PBEsol gives intermetallic Cu3Sn (P6_3/mmc) (+1% biaxial strain in the (0001) plane) a V/N of 14.0 A^3/atom. In experiments on unstrained Cu3Sn (Cmcm), the volume is 14.28 Å³/atom (293 K, diffraction).